DFT results

WC-type niobium nitride [P-6m2]; rev-vdW-DF2; bulk modulus B_0: 320 GPa [measured: NbN (hexagonal epsilon-NbN, P63/mmc): bulk modulus 360 GPa (powder, synchrotron XRD in diamond-anvil cell)]
orthorhombic BaCaTi2O6 [Imm2]; rigid-ion Morse (force field) (remark: doubtful); softest optical mode frequency at q = 0 (negative if unstable): 45.98 cm^-1
cubic BST50 [Fm-3m], (001)-plane biaxial strain: +1.5%; r2SCAN; V/N: 12.6 A^3/atom
tetragonal hafnium oxide; LDA; V/N: 10.6 A^3/atom [measured: HfO2 (P21/c): volume 11.53 Å³/atom (diffraction)]
antiperovskite Na3OCl; PBE; average ε_∞: 2.880; mean long-wavelength refractive index: 1.697; refractive index difference n_e − n_o: 0.000
trigonal Re2Cr [P-3m1]; MACE-MPA-0 (machine-learned potential); C44: 45.44 GPa; ν_H: 0.375; longitudinal acoustic velocity (polycrystalline average): 4.403 km s⁻¹; v_t (polycrystal): 1.966 km s⁻¹; Debye temperature from elastic constants: 272.5 K
tetragonal WMoCuAl5 [P4/mmm]; PW91; DOS near E_F (about ±0.2 eV): 0.117 states/eV per atom
ZrTiS4 [P-4m2]; LDA; ρ: 4.028 g cm⁻³; mean nearest-neighbour (NN) spacing: 2.455 Å; lattice constant a: 4.238 Å; unit cell dimension c: 6.135 Å; average distance from the S site to its 2 nearest neighbors: 2.455 Å
monoclinic Ga2AlSbAs2 [Cm], (001)-plane biaxial strain: -2%; HSE06@PBE; calculated electronic band gap: 1.34 eV
BeZnSeTe [P3m1]; PET-MAD-S 1.6 (machine-learned potential); formation energy per atom: -0.61 eV/atom
VWS2Se2, sheet; PBE; DOS near E_F (about ±0.2 eV): 0.581 states/eV per atom
orthorhombic Fe2PtCo [Pmm2]; PET-OMat-S (machine-learned potential) (remark: without LO-TO splitting); highest Γ-point phonon frequency: 256 cm^-1
Sn4N4Cl3Br, free-standing 2D crystal; PBE (remark: doubtful); valence band maximum below the vacuum level: 6.50 eV
trigonal LiScS2 [P3m1]; CHGNet 0.3.0+D3(BJ) (machine-learned potential); V/N: 20.3 A^3/atom
trigonal CdMgSSe [P3m1]; PET-OMAD-S (machine-learned potential); formation energy per atom: -0.95 eV/atom
rock-salt MgSe [Fm-3m], +2.4% biaxial strain in the (111) plane; PBE+D4; V/N: 21.4 A^3/atom
rhombohedral BaAl2HfO6 [R32]; PBEsol; calculated minimum direct band gap: 3.202 eV
monoclinic BiFe2SbO6 [Cm]; PBE; magnetization M: 0.99 μB/atom
monoclinic CuZr [Cm], uniaxial [100] strain of +2.4%; PBEsol; lattice constant a: 6.583 Å; lattice parameter b: 8.116 Å; unit cell dimension c: 5.234 Å; ρ: 7.573 g cm⁻³; mean nearest-neighbour (NN) spacing: 2.604 Å; d_min(Zr–first shell): 2.660 Å [measured: unstrained CuZr (amorphous): density 7.3 g/cm³ (melt-spun metallic glass ribbon)]
orthorhombic CoNi3B2 [Fmm2], uniaxial [001] strain of +1%; PBEsol; largest Co–ligand distance in the first coordination shell: 2.674 Å; mean transverse strain ε_trans: -0.294 %
B2 CoTi [Pm-3m]; r2SCAN; DOS near E_F (about ±0.2 eV): 0.603 states/eV per atom; average Fermi velocity: 4.181 10⁵ m/s; spin polarization P close to the Fermi level: 64.86 %; maximum site-projected spin moment: 1.364 μ_B
rhombohedral AlB5N6 [R32], (0001)-plane biaxial strain: -1%; revPBE+D3(BJ); electron band mass: 0.99 m_0
trigonal HfTaNbC3 [P-3m1], P-3m1 atomic arrangement with 33% mixed pairs; optB88-vdW; DOS near E_F (about ±0.4 eV): 0.312 states/eV per atom
InGaAlAs3 [Cm], +1% uniaxial strain along [001], other dimensions held; SevenNet-l3i5 (machine-learned potential); strain energy per atom: 0.656 meV/atom; applied uniaxial stress (σ > 0 for tension): 0.821 GPa
Ga3AlN4 [Cm]; HSE06@PBE; calculated minimum direct band gap: 3.742 eV [measured: Ga3AlN4 (alloy, P63mc): band gap 3.95 eV (film, 106 nm, 300 K, spectroscopic ellipsometry)]
orthorhombic NaLiO8Cl2 [Amm2], (100)-plane biaxial strain: -2.4%; PBE; strain energy per atom: 3.405 meV/atom; half-trace of the in-plane stress tensor (compression negative): -1.301 GPa
SrCoNO2 [P4/mmm]; PET-OMat-S (machine-learned potential); softest optical mode frequency at q = 0 (negative if unstable): -130.4 cm^-1
trigonal W2NbC3 [P-3m1], fixed Ta2NbC3 cell; PBE; DOS at E_F: 0.458 states/eV per atom
monoclinic bismuth monochloride [C2/m]; r2SCAN+rVV10; hole effective mass (harmonic mean over directions): 0.319 m_0
In2AsP [P-4m2], +2% uniaxial strain along [001]; GFN1-xTB (tight binding); V/N: 27.4 A^3/atom
tetragonal Na2WF4Cl2 [P4/mmm]; PBE; DOS near E_F (about ±0.2 eV): 0.870 states/eV per atom
trigonal potassium diiodoargentate [P-3m1]; PBEsol (remark: without LO-TO splitting); highest Γ-point phonon frequency: 133 cm^-1